Computed values

chalcopyrite CdSnP2 [I-42d], Na substituting for Cd, 1 in 10
functional: BEEF-vdW
computed max. energy gap near E_F: 0.371 eV
computed HOMO-LUMO gap: 0.000 eV
measured: undoped CdSnP2 (I-42d): band gap 1.23 eV (77 K, direct, A transition, photoluminescence)

InAl5As6 (indium aluminum arsenide) [C2], Ga replacing In, 1 in 4
functional: PBEsol
computed max. energy gap near E_F: 1.350 eV
computed HOMO-LUMO gap: 1.350 eV

BSi2P [I-42d]
functional: LDA
computed max. energy gap near E_F: 0.335 eV
computed HOMO-LUMO gap: 0.335 eV

Mg2Zn5S7 (magnesium zinc sulfide) [R3m]
functional: GW (G₀W₀@r2SCAN)
computed max. energy gap near E_F: 3.831 eV
computed HOMO-LUMO gap: 3.831 eV

ZnS (zinc sulfide) [P3m1], Fe replacing Zn (site 1 of 8), 1 in 24
functional: HSE06
remark: doubtful
computed max. energy gap near E_F: 3.210 eV
measured: undoped ZnS (phase not stated): band gap 3.66 eV (300 K)

LiNbO3-type TiZnO3 [R3c], Zr replacing Ti, 1 in 8
functional: HSE06
computed max. energy gap near E_F: 4.697 eV
computed HOMO-LUMO gap: 4.697 eV
measured: undoped TiZnO3 (R-3): band gap 3.1 eV

Mg2GeO4 [Fddd], neutral Mg vacancy, 28-atom cell
functional: HSE06
computed max. energy gap near E_F: 4.003 eV
computed HOMO-LUMO gap: 0.348 eV
total spin moment m_s of the cell: 2 μB
largest on-site spin moment: 0.419 μB
measured: Mg2GeO4 (spinel, Fd-3m): optical gap 5.1 eV (film, spectroscopic ellipsometry)

Al6In2AsSb7 [P3m1], neutral Sb on the In site (next to 3 As and 1 Sb), 48-atom cell
functional: PBEsol
computed max. energy gap near E_F: 0.503 eV
computed HOMO-LUMO gap: 0.503 eV

Ga7SeN8 [Cm], far pair
functional: HSE06
computed max. energy gap near E_F: 1.754 eV
computed HOMO-LUMO gap: 1.754 eV
energy of the pair relative to the two isolated defects: -0.944 eV

CsK2CoO2 (cesium potassium cobalt oxide) [I4/mmm]
functional: HSE06
computed max. energy gap near E_F: 2.533 eV
computed HOMO-LUMO gap: 2.533 eV
largest on-site spin moment: 1.921 μB

SiC [P3m1], Be replacing Si (site 1 of 5), 20% Be
functional: HSE06
computed max. energy gap near E_F: 0.530 eV
computed HOMO-LUMO gap: 0.000 eV
measured: undoped SiC (4H): band gap 3.2 eV (approximate value)

K2AgCoH6 (potassium silver cobalt hydride) [P-3m1], neutral native K interstitial, 30-atom cell
functional: HSE06
computed max. energy gap near E_F: 3.133 eV
computed HOMO-LUMO gap: 0.000 eV

FrAg2CuSe2 (francium silver copper selenide) [C2/m]
functional: HISS
computed max. energy gap near E_F: 3.052 eV
computed HOMO-LUMO gap: 3.052 eV

Al2Ga6P7Sb [P1], Zn replacing Al (next to 2 P and 2 Sb), 1 in 4
functional: PBEsol
remark: doubtful
computed max. energy gap near E_F: 0.277 eV

Tl2LiSbCl6 [C2/m], Ti replacing Sb, 1 in 4
functional: HSE06+SOC
computed max. energy gap near E_F: 2.910 eV
computed HOMO-LUMO gap: 2.910 eV
total spin moment m_s of the cell: 0.999 μB
largest on-site spin moment: 0.896 μB
maximum on-site orbital magnetic moment (absolute value): 0.031 μB

SrSnF6 [Fm-3m], Ga substituting for Sn, 1 in 4
functional: DD-RSH-CAM
computed max. energy gap near E_F: 6.319 eV
computed HOMO-LUMO gap: 5.811 eV
total spin moment m_s of the cell: 1 μB
largest on-site spin moment: 0.152 μB

SnPb5SSe5 [P1], neutral Se vacancy defect (site 2 of 5), 36-atom cell
functional: HISS+SOC
remark: doubtful: the cells may differ in a second way, such as a distortion that only some of them made, so their differences needn't come from the stated change
computed max. energy gap near E_F: 0.413 eV
computed HOMO-LUMO gap: 0.413 eV

tetragonal SiS2 [I-42d]
functional: HSE06
computed max. energy gap near E_F: 4.278 eV
computed HOMO-LUMO gap: 4.278 eV

Ruddlesden–Popper Ti3Sr4O10
functional: SCAN
computed max. energy gap near E_F: 2.284 eV
computed HOMO-LUMO gap: 2.284 eV
measured: Ti3Sr4O10 (I4/mmm): band gap 3.39 eV (film, 49.3 nm, in the basal plane, ellipsometry and reflectivity)

SnRbSe2S [P-1], Te replacing S, 10% Te
functional: RS-DDH
computed max. energy gap near E_F: 2.465 eV
computed HOMO-LUMO gap: 2.465 eV

Sr2CaIn2As4 (strontium calcium indium arsenide) [P-1]
functional: DD-RSH-CAM+SOC
computed max. energy gap near E_F: 0.704 eV
computed HOMO-LUMO gap: 0.704 eV

In3Si3PTe8 [P1], middle pair
functional: HSE06+D3(BJ)
remark: doubtful: the moment doesn't fit the electron count, so bands are partly filled on this k-mesh
computed max. energy gap near E_F: 0.740 eV
computed HOMO-LUMO gap: 0.000 eV
total spin moment m_s of the cell: 0.754 μB
largest on-site spin moment: 0.066 μB

half-Heusler IrZrAs
functional: HSE06
computed max. energy gap near E_F: 1.077 eV
computed HOMO-LUMO gap: 1.077 eV

Sr4Zn3F14 (strontium zinc fluoride) [P-62m], Cl replacing F (site 4 of 4), 1 in 28
functional: sX-LDA
computed max. energy gap near E_F: 7.011 eV
computed HOMO-LUMO gap: 7.011 eV